| Compound | Space group | Case | Method | Remark | Result | expt. |
|---|---|---|---|---|---|---|
| tetragonal AlGa4Sb5 | I-4m2, No. 119 | - | hybrid DFT (HSE06) | - | theoretical smallest direct gap 0.937 eV | Al0.2Ga0.8Sb (alloy, F-43m): band gap = 0.94 eV (300 K, cast ingot, p-type 8.6e17 to 2.8e18 cm-3, optical) |
| rhombohedral Pb2SSe3Zn2 | R3m, No. 160 | with the lattice vectors of Hg2Zn2SSe3 | r2SCAN+rVV10 | - | theoretical smallest direct gap 1.180 eV | - |
| tetragonal Pt2SiSnTi2 | P-4m2, No. 115 | with the lattice vectors of Ti2Pt2GeSi | HSE12s | - | theoretical smallest direct gap 1.439 eV | - |
| orthorhombic HgF2 (mercuric fluoride) | Pnma, No. 62 | +3% uniaxial strain parallel to [100] | hybrid DFT (HSE06) | - | theoretical smallest direct gap 2.624 eV; energy relative to the unstrained cell 2.903 meV/atom; uniaxial stress, positive in tension 1.903 GPa | - |
| rhombohedral LaMg2NbO6 | R3, No. 146 | - | hybrid DFT (HSE06) | - | theoretical smallest direct gap 5.276 eV | - |
| tetragonal AuCd2InS4 | I-42m, No. 121 | - | hybrid DFT (HSE06) | - | theoretical smallest direct gap 1.126 eV | - |
| monoclinic O5SeSrZn | C2/c, No. 15 | - | hybrid DFT (HSE06) | - | theoretical smallest direct gap 2.790 eV | - |
| AuAsO2 | P21/m | - | DFT (r2SCAN) | doubtful: this method may have relaxed the cell to another structure than the given one | theoretical smallest direct gap 2.149 eV | - |
| monoclinic AsB2In2P3 | Pm, No. 6 | - | B3PW91 | - | theoretical smallest direct gap 1.219 eV | - |
| tetragonal Mg2N2Zn | I4/mmm, No. 139 | under biaxial strain of -3.6% in the (100) plane | TASK | - | theoretical smallest direct gap 0.679 eV | - |
| tetragonal BeO (beryllium oxide) | I4/m, No. 87 | under biaxial strain of +3% in the (001) plane | GLLB-SC | - | theoretical smallest direct gap 9.870 eV | unstrained BeO (P63mc): band gap = 10.6 eV |
| wurtzite cadmium selenide | - | - | GW (G0W0@PBE) | - | theoretical smallest direct gap 1.217 eV | band gap = 1.74 eV (hexagonal) |
| alpha-tin monosulfide | - | at a pressure of 4.5 GPa | PBE0-1/3 | - | theoretical smallest direct gap 2.125 eV | SnS (orthorhombic layered Pmcn, Pnma) at ambient pressure: smallest direct gap = 1.29 eV (300 K, polarised photoluminescence) |
| orthorhombic BiS3Sb | Pmn2_1, No. 31 | - | HSE06+D3(BJ) | - | theoretical smallest direct gap 1.925 eV | - |
| orthorhombic As2Be3PRbZn | Pmm2, No. 25 | - | r2SCANh | - | theoretical smallest direct gap 1.222 eV | - |
| Ge5S2Se2Te | R3m | - | TM | - | theoretical smallest direct gap 0.616 eV | - |
| monoclinic CuKMgS2 | P2/c, No. 13 | - | DD-RSH-CAM | - | theoretical smallest direct gap 4.961 eV | - |
| monoclinic Sb3ScSe3Te3 | Pm, No. 6 | - | BEEF-vdW | - | theoretical smallest direct gap 0.785 eV | - |
| rhombohedral Ge4SSeTe2 | R-3m, No. 166 | at a pressure of 1.5 GPa | DFT (r2SCAN) | - | theoretical smallest direct gap 0.154 eV | - |
| Cu2ZnI4 | I-42m | +2% uniaxial strain along [100] | rMS-RPBEl | - | theoretical smallest direct gap 1.939 eV | Cu2ZnI4 (I-42m): band gap = 3.1 eV (film, optical absorption) |
| orthorhombic Ba2O3Sr | Immm, No. 71 | - | TASK | - | theoretical smallest direct gap 3.603 eV | - |
| tetragonal Ag2BeS4Ti | I-42m, No. 121 | -2% uniaxial strain parallel to [100] | DFT (LDA) | - | theoretical smallest direct gap 1.098 eV | - |
| zincblende lutetium nitride | - | - | hybrid DFT (HSE06) | - | theoretical smallest direct gap 3.436 eV | LuN (Fm-3m): smallest direct gap = 1.6 eV (optical interband edge) |
| triclinic F2NiO2 | P-1, No. 2 | -1.2% uniaxial strain parallel to [010] | HISS | - | theoretical smallest direct gap 2.705 eV | - |
| monoclinic Au2Ba3I2O4Sr | Cm, No. 8 | - | DFT (r2SCAN) | - | theoretical smallest direct gap 2.529 eV | - |
| tetragonal Al4InSb5 | I-4m2, No. 119 | under biaxial strain of -1.6% in the (001) plane | HSE03 | - | theoretical smallest direct gap 1.560 eV | - |
| cubic dicalcium stannide | - | +2% uniaxial strain parallel to [001] | PBEsol+SOC | - | theoretical smallest direct gap 0.535 eV | unstrained Ca2Sn (PbCl2 type, Pnma): band gap = 0.9 eV |
| rhombohedral Pb3Se2SnTe2 | R3m, No. 160 | - | DFT (r2SCAN) | - | theoretical smallest direct gap 0.566 eV | - |
| rock-salt PbSe | Fm-3m | +4.5% shear strain between [110] and [001] | AK13 | - | theoretical smallest direct gap 1.409 eV | unstrained PbSe (rocksalt, Fm-3m): smallest direct gap = 0.29 eV (300 K, direct) |
| alpha-quartz silica | P3_221, No. 154 | under biaxial strain of +1% in the (0001) plane | DFT (r2SCAN) | - | theoretical smallest direct gap 6.835 eV | unstrained SiO2 (P42/mnm): optical gap = 8.75 eV (single crystal, 290 K, optical absorption threshold) |
| tetragonal CuIn3N2S2 | P-4m2, No. 115 | - | HSE12s | - | theoretical smallest direct gap 0.177 eV; shear modulus (Hill average) 38.95 GPa; Young's modulus (Hill average) 103.5 GPa; elastic constant C11 173.7 GPa; elastic constant C12 50.34 GPa; elastic constant C13 84.83 GPa | - |
| trigonal HgMg3Se8Zn4 | P3m1, No. 156 | - | PBE0-1/3 | - | theoretical smallest direct gap 2.784 eV | - |